Calculations on alpha-Fe2O3 with vdW-DF2 yield a V/N of 10.6 A^3/atom. Experimentally, Fe2O3 (R-3c) has a volume of 10.04 Å³/atom (diffraction).